Computed values

Within r2SCAN+D3(BJ)+SOC, ScHfP<sub>2</sub> [C2/m, no. 12] is found to have a mean density of states in a window of roughly ±0.4 eV centred on E<sub>F</sub> of 0.331 states/eV per atom.

In the lab, GaNbO4 (C2/m) shows a = 12.66, b = 3.792, c = 6.615 Å (diffraction, on the paper's own axes). GaNbO<sub>4</sub> [C2/m, no. 12] was studied in r2SCAN, where its length of lattice vector a equals 12.49 Å, its b equals 3.795 Å, its unit cell dimension c equals 6.622 Å, its mass density equals 5.040 g/cm3, its average distance from each atom to its closest neighbor equals 1.883 Å and its interaxial angle β in the conventional cell equals 107.9 deg.

BaSnTe [P-6m2, no. 187] was studied in PBEsol, where its mean density of states in a window of roughly ±0.2 eV centred on E<sub>F</sub> equals 0.546 states/eV per atom, its ⟨v<sub>F</sub>⟩ equals 5.899 10⁵ m/s, its Drude plasma energy ħω_p averaged over directions equals 4.262 eV, its intraband plasma frequency ω<sub>p</sub> (E ∥ ab) equals 4.221 eV, its bare c-axis plasma frequency ω<sub>p</sub>,c equals 4.342 eV and its bulk resistivity × MFP, directional mean equals 18.53 10⁻¹⁶ Ω m².

BaSeSO<sub>6</sub> [R3, no. 146] (under biaxial strain of +0.8% in the (0001) plane) was studied in rVV10, where its strain energy per atom equals 0.614 meV per atom and its mean in-plane stress σ<sub>∥</sub> (positive = tensile) equals 0.023 GPa.

Within HSE06, AgLiHgSiTe4 [I-4] is found to have a formation energy from the elements of -0.38 eV per atom.

Within r2SCAN, Zr<sub>2</sub>CuAs<sub>4</sub> [P-4m2, no. 115] (under biaxial strain of -1.5% in the (001) plane) is found to have a frequency of the lowest Γ-point optical mode (negative values denote imaginary frequencies) of 78.52 1/cm.

Within PET-OMat-S (machine-learned potential), NaInTe<sub>2</sub> [R-3m, no. 166] is found to have a formation energy from the elements of -0.54 eV per atom.

Sr<sub>3</sub>Sc<sub>2</sub>Ag<sub>2</sub>O<sub>5</sub>Se<sub>2</sub> [I4/mmm, no. 139] was studied in PBEsol, where its elastic stiffness constant C<sub>13</sub> equals 55.42 GPa, its elastic stiffness constant C<sub>33</sub> equals 111.5 GPa, its elastic stiffness constant C<sub>44</sub> equals 44.31 GPa, its isotropic Poisson ratio (VRH) equals 0.281, its longitudinal wave velocity of the polycrystalline aggregate equals 5.157 km s⁻¹ and its isotropic aggregate V<sub>S</sub> equals 2.848 km s⁻¹.